DFT results

r2SCAN+rVV10, from the Fermi surface predicts that Ag<sub>2</sub>Cl<sub>3</sub> [R-3c, No. 167] has an average plasma frequency ω<sub>p</sub> of 1.83 eV.
r2SCAN+rVV10, from the Fermi surface predicts that HfSe<sub>2</sub>Tl [P-3m1, No. 164] has an average plasma frequency ω<sub>p</sub> of 3.78 eV.
r2SCAN, from the Fermi surface predicts that CsFNb<sub>4</sub>O<sub>5</sub> [P4/mmm, No. 123] has an average plasma frequency ω<sub>p</sub> of 2.53 eV.
r2SCAN, from the Fermi surface predicts that Al<sub>3</sub>TiY<sub>2</sub> [R-3m, No. 166] has an average plasma frequency ω<sub>p</sub> of 1.55 eV.
r2SCAN, from the Fermi surface predicts that L12 HfIr<sub>3</sub> has an average plasma frequency ω<sub>p</sub> of 5.95 eV.
r2SCAN, from the Fermi surface gives Mo<sub>3</sub>V [Fm-3m, No. 225] an average plasma frequency ω<sub>p</sub> of 7.44 eV.
r2SCAN, from the Fermi surface predicts that As<sub>2</sub>NbNi [Pnma, No. 62] has an average plasma frequency ω<sub>p</sub> of 2.69 eV.
r2SCAN+rVV10, from the Fermi surface gives Au<sub>4</sub>HgIn<sub>3</sub> [Pmm2, No. 25] an average plasma frequency ω<sub>p</sub> of 6.75 eV.
r2SCAN, from the Fermi surface gives As<sub>2</sub>Sc<sub>3</sub>Se [Immm, No. 71] an average plasma frequency ω<sub>p</sub> of 3.99 eV.
r2SCAN, from the Fermi surface predicts that LaO<sub>12</sub>Ta<sub>4</sub> [Im-3m, No. 229] has an average plasma frequency ω<sub>p</sub> of 0.54 eV.
r2SCAN, from the Fermi surface predicts that AuPt<sub>2</sub>Zn<sub>4</sub> [Cmmm, No. 65] has an average plasma frequency ω<sub>p</sub> of 5.88 eV.
r2SCAN, from the Fermi surface predicts that NiSiZr [Pnma, No. 62] has an average plasma frequency ω<sub>p</sub> of 1.19 eV.
r2SCAN, from the Fermi surface gives L10 MnPd an average plasma frequency ω<sub>p</sub> of 2.79 eV.
r2SCAN+rVV10, from the Fermi surface predicts that LiAcBi [P-6m2] has an average plasma frequency ω<sub>p</sub> of 1.75 eV.
r2SCAN, from the Fermi surface predicts that multilayer C<sub>2</sub>Ti<sub>3</sub> MXene has an average plasma frequency ω<sub>p</sub> of 2.83 eV.
r2SCAN, from the Fermi surface gives AlBa<sub>2</sub> [C2/m, No. 12] an average plasma frequency ω<sub>p</sub> of 1.84 eV.
r2SCAN, from the Fermi surface gives SiTi<sub>2</sub> [I4/mmm, No. 139] an average plasma frequency ω<sub>p</sub> of 3.23 eV.
r2SCAN, from the Fermi surface predicts that MgCu2-type BaPt<sub>2</sub> has an average plasma frequency ω<sub>p</sub> of 3.40 eV.
r2SCAN, from the Fermi surface gives Laves phase Cu<sub>3</sub>Mg<sub>2</sub>Si an average plasma frequency ω<sub>p</sub> of 5.32 eV.
r2SCAN, from the Fermi surface gives ordered Zr<sub>0.25</sub>Ti<sub>0.75</sub>N [Cmmm, No. 65] an average plasma frequency ω<sub>p</sub> of 7.10 eV.
r2SCAN, from the Fermi surface gives Al<sub>2</sub>Fe<sub>3</sub>Si<sub>4</sub> [Cmcm, No. 63] an average plasma frequency ω<sub>p</sub> of 3.20 eV.
r2SCAN, from the Fermi surface gives PtSrZn [Pnma, No. 62] an average plasma frequency ω<sub>p</sub> of 4.13 eV.
r2SCAN+rVV10, from the Fermi surface predicts that Ba<sub>3</sub>InNa [Cmcm, No. 63] has an average plasma frequency ω<sub>p</sub> of 1.35 eV.
r2SCAN, from the Fermi surface predicts that TaMo3 [Pm-3n] has an average plasma frequency ω<sub>p</sub> of 3.92 eV.
r2SCAN, from the Fermi surface predicts that 1T-Se<sub>2</sub>Ti has an average plasma frequency ω<sub>p</sub> of 2.01 eV. Experiment gives it a plasma energy of 0.992 eV (single crystal, in the basal plane, 300 K, Drude-Lorentz fit to infrared reflectance).
r2SCAN, from the Fermi surface gives O<sub>6</sub>ScTa<sub>2</sub> [P321, No. 150] an average plasma frequency ω<sub>p</sub> of 1.17 eV.
r2SCAN+rVV10, from the Fermi surface gives KTa<sub>2</sub>Te<sub>4</sub> [C2/m, No. 12] an average plasma frequency ω<sub>p</sub> of 1.66 eV.
r2SCAN+rVV10, from the Fermi surface gives In<sub>4</sub>Mo [Im-3m, No. 229] an average plasma frequency ω<sub>p</sub> of 1.21 eV.
r2SCAN+rVV10, from the Fermi surface gives BiInSr [P4/nmm, No. 129] an average plasma frequency ω<sub>p</sub> of 2.95 eV.
r2SCAN+rVV10, from the Fermi surface gives Ba<sub>7</sub>Bi<sub>3</sub>O<sub>2</sub> [I4/mmm, No. 139] an average plasma frequency ω<sub>p</sub> of 1.78 eV.
r2SCAN, from the Fermi surface gives LiRu<sub>2</sub>Si [Fm-3m, No. 225] an average plasma frequency ω<sub>p</sub> of 8.69 eV.
r2SCAN, from the Fermi surface gives hR24-WB3 [R-3m] an average plasma frequency ω<sub>p</sub> of 3.21 eV.